Calculated properties

| Compound | Symmetry | System | Functional | Remark | Result | observed |
|---|---|---|---|---|---|---|
| LuIn3 | Pm-3m | - | PET-OMAD-S (machine-learned potential) | - | E$_{f}$ -0.37 eV/atom | - |
| Heusler LuPd2In | Fm-3m | - | LDA | - | density of states N(E) averaged over approximately E$_{F}$ ± 0.2 eV 0.448 states/eV per atom; average v$_{F}$ 7.284 10⁵ m/s | - |
| TiNbN | P3m1 | - | PBE | - | density of states N(E) averaged over approximately E$_{F}$ ± 0.2 eV 0.307 states/eV per atom; average v$_{F}$ 2.885 10⁵ m/s | - |
| NbW3 | P4/mmm | - | WC | - | density of states N(E) averaged over approximately E$_{F}$ ± 0.2 eV 0.379 states/eV per atom; average v$_{F}$ 7.908 10⁵ m/s | - |
| TiRh3 | Pm-3m | - | LDA | - | volume 13.5 Å³/atom | volume = 13.96 Å³/atom (diffraction) |
| rutile GeO$_{2}$ | P4$_{2}$/mnm | at 3 gigapascals | PBEsol | - | directional harmonic mean hole mass ⟨1/m$_{h}$*⟩⁻¹ 1.251 m_e; Voigt–Reuss–Hill shear modulus 133.1 GPa; aggregate Young's modulus Y (VRH) 338.2 GPa; elastic modulus C$_{11}$ 305.5 GPa; elastic modulus C$_{12}$ 195.8 GPa | GeO2 (P42/mnm) at ambient pressure: C11 = 337.2 GPa (single crystal, ultrasonics); GeO2 (rutile structure, P42/mnm) at ambient pressure: C12 = 188.2 GPa (298 K); GeO2 (rutile, P42/mnm) at ambient pressure: shear modulus = 150.9 GPa (293 K, Hill average of single-crystal elastic constants, ultrasonic pulse); GeO2 (tetragonal, P42/mnm) at ambient pressure: Young's modulus = 378 GPa (isotropic average) |
| NbSiC$_{2}$ | P-4m2 | - | LDA | - | density of states N(E) averaged over approximately E$_{F}$ ± 0.2 eV 0.617 states/eV per atom; average v$_{F}$ 3.557 10⁵ m/s; Voigt–Reuss–Hill shear modulus 49.73 GPa; aggregate Young's modulus Y (VRH) 138.1 GPa; elastic modulus C$_{11}$ 357.0 GPa; elastic modulus C$_{12}$ 91.24 GPa | - |
| ZrTaCN | P4/mmm | - | PBEsol | - | E$_{f}$ -1.24 eV/atom | - |
| rocksalt LaSe | Fm-3m | +0.5% equibiaxial strain in (001) | PBEsol | - | density of states N(E) averaged over approximately E$_{F}$ ± 0.2 eV 0.606 states/eV per atom; average v$_{F}$ 6.741 10⁵ m/s; orientationally averaged unscreened plasma frequency 5.454 eV; basal-plane Drude plasma energy ħω_p 5.425 eV; Drude ħω_p (c-axis component) 5.512 eV; ⟨ρλ⟩ (orientational average) 11.76 10⁻¹⁶ Ω m² | - |
| ZnSiN$_{2}$ | R3m | - | PET-OMAD-S (machine-learned potential) | - | compression modulus 183 GPa | - |
| AgCuAl | P3m1 | - | EAM (force field) | without LO-TO splitting | ω$_{max}$(Γ) 260 cm-1 | - |
| Pb | Fm-3m | at 2 GPa | PET-OMAD-S (machine-learned potential) | - | Voigt–Reuss–Hill shear modulus 9.95 GPa; aggregate Young's modulus Y (VRH) 27.97 GPa; elastic modulus C$_{11}$ 55.52 GPa; elastic modulus C$_{12}$ 46.00 GPa; elastic modulus C$_{44}$ 16.22 GPa; Poisson's ratio (Hill) 0.405 | Pb (Fm-3m) at ambient pressure: shear modulus = 5.5 GPa (typical value), Young's modulus = 16 GPa, C12 = 39 GPa (single crystal, 300 K); Pb (fcc, Fm-3m) at ambient pressure: C11 = 49.7 GPa (298 K), C44 = 14 GPa (single crystal), Poisson's ratio = 0.44 (298 K) |
| NbVRuC | P-6m2 | - | PET-MAD-S 1.6 (machine-learned potential) | - | elastic modulus C$_{44}$ 32.43 GPa; Poisson's ratio (Hill) 0.359; polycrystalline longitudinal sound velocity 6.232 km/s; S-wave velocity of the polycrystalline material 2.919 km/s; Θ$_{D}$ (elastic) 420.7 K | - |
| zinc-blende CdS | F-43m | -2.25% biaxial strain in the (111) plane, other dimensions held | PET-MAD-S 1.6 (machine-learned potential) | - | strain energy E$_{s}$ 10.88 meV per atom; average in-plane stress (tensile positive) -3.216 GPa | - |
| RbBiS$_{2}$ | R-3m | - | PBEsol | - | volume 28.0 Å³/atom | - |
| wurtzite ZnO | P63mc | +3.6% biaxial strain in the (0001) plane, other dimensions held | PBEsol | - | calculated E$_{g}$ 0.61 eV | unstrained ZnO (wurtzite, P63mc): band gap = 3.2 eV |
| Au$_{2}$CuIn | P-6m2 | - | PBEsol | - | density of states N(E) averaged over approximately E$_{F}$ ± 0.2 eV 0.252 states/eV per atom; Voigt–Reuss–Hill shear modulus 17.62 GPa; aggregate Young's modulus Y (VRH) 50.41 GPa; elastic modulus C$_{11}$ 138.6 GPa; elastic modulus C$_{12}$ 118.5 GPa; elastic modulus C$_{13}$ 104.7 GPa | - |
| WTaCSi | P3m1 | - | PET-MAD-S 1.6 (machine-learned potential) | without LO-TO splitting | ω$_{max}$(Γ) 636 cm-1 | - |
| omega-Ti | - | - | MEAM (force field) | - | volume 17.7 Å³/atom | Ti (P63/mmc): volume = 17.66 Å³/atom (diffraction) |
| AlWCO | P3m1 | - | LAK | - | density of states N(E) averaged over approximately E$_{F}$ ± 0.2 eV 0.430 states/eV per atom; average v$_{F}$ 2.983 10⁵ m/s | - |
| HfZr$_{2}$CN$_{2}$ | P3m1 | - | PBEsol | - | unit-cell parameter a 3.237 Å; c lattice constant 7.919 Å; crystal density 9.266 g/cm³; ⟨d$_{NN}$⟩ 2.274 Å | - |
| 2H-Ag | - | - | SCC-DFTB (tight binding) | - | frequency of the lowest Γ-point optical mode (negative values denote imaginary frequencies) 39.51 cm-1 | - |
| WGeSi | I4mm | - | PBEsol | - | unit-cell parameter a 3.254 Å; c lattice constant 8.003 Å; crystal density 11.15 g/cm³; ⟨d$_{NN}$⟩ 2.626 Å | - |
| MgZnO$_{2}$ | R-3m | +0.75% equibiaxial strain in (11-20) | rigid-ion Morse (force field) | - | strain energy E$_{s}$ 1.160 meV per atom; average in-plane stress (tensile positive) 2.639 GPa | - |
| Ga3AlP4 | I-42m | - | PBEsol | - | directional harmonic mean hole mass ⟨1/m$_{h}$*⟩⁻¹ 0.242 m_e | - |
| B2 MgAg | Pm-3m | +4.5% (001) biaxial strain, out-of-plane dimension fixed | PBE+D3(BJ) | without LO-TO splitting | ω$_{max}$(Γ) 183 cm-1 | - |
| beta-LiAl | Fd-3m | at 10 gigapascals | PBEsol | - | electron-phonon resistivity at 300 K 29.9 micro-ohm cm | LiAl (NaTl type, Fd-3m) at ambient pressure: resistivity = 10 μΩ cm (approximate value) |
| berndtite (SnS$_{2}$) | P-3m1 | +0.5% equibiaxial strain in (0001) | PBE+D3 | - | volume 23.5 Å³/atom | - |
| Cu | - | +0.75% equibiaxial strain in (001) | GFN1-xTB (tight binding) | - | strain energy E$_{s}$ 0.219 meV per atom; average in-plane stress (tensile positive) 0.296 GPa | - |
| SrZn$_{2}$Sb$_{2}$ | P-3m1 | +4.5% equibiaxial strain in (0001) | r2SCAN | - | volume 28.8 Å³/atom | unstrained SrZn2Sb2 (P-3m1): volume = 27.06 Å³/atom (diffraction) |
| ScYGaN$_{3}$ | P3m1 | - | PET-OMAD-S (machine-learned potential) | - | E$_{f}$ -1.31 eV/atom | - |
| Ir | - | +1.2% axial strain in the [001] direction | PET-MAD-S 1.6 (machine-learned potential) | - | volume 14.4 Å³/atom | unstrained Ir (Fm-3m): volume = 14.15 Å³/atom (diffraction) |